First-principles data

half-Heusler hafnium nickel tin, at 8 GPa
functional: PW91
calculated band gap: 0.41 eV
lab value: HfNiSn (F-43m): band gap = 0.49 eV (roughly, above 200 K, from the activation of conduction, on a single crystal)

zinc-blende CdTe (F-43m), +1.5% biaxial strain in the (001) plane
functional: B3PW91
calculated band gap: 1.75 eV
lab value: unstrained CdTe (F-43m): band gap = 1.44 eV (298 K)

cadmium(II) iodide (R-3m, rhombohedral)
functional: LDA (VWN)
calculated band gap: 1.81 eV
lab value: CdI2 (P63mc): band gap = 3.2 eV (an indirect gap, at an unstated temperature, by optical absorption, on a single crystal)

rubidium fluoride (Fm-3m, cubic), on the lattice of CsF
functional: GW (G0W0@PBE)
calculated band gap: 8.35 eV
lab value: unstrained RbF (NaCl structure, Fm-3m): band gap = 10.3 eV